{"compound": "MgB2SnO6", "space_group": "R-3", "lab value": "volume 9.55 Å³/atom (diffraction)", "method": "PBE", "mean atomic volume [Å³/atom]": 9.9}
{"compound": "HfSiO4", "space_group": "R-3m", "lab value": "HfSiO4 (I41/amd): formation enthalpy -2050 kJ/mol (powder, 298 K, drop solution calorimetry)", "method": "PBE", "heat of formation [eV per atom]": -2.93}
{"compound": "MgCo4O5", "space_group": "R3m", "method": "PBE", "remark": "doubtful", "near-Fermi-level density of states (DOS, window half-width ≈ 0.2 eV) [states/eV per atom]": 0.749, "spin polarization P close to the Fermi level [%]": -50.92}
{"compound": "marshite (CuI)", "system": "(111) biaxial strain, ε = -2%", "lab value": "unstrained CuI (F-43m): hole mass 1.4 m_e (from emission band temperature shift, exciton-electron collision emission)", "method": "PBE", "harmonic mean of the directional hole effective masses [m_e]": 0.455, "strain energy [meV/atom]": 5.372, "half-trace of the in-plane stress tensor (compression negative) [GPa]": -1.501}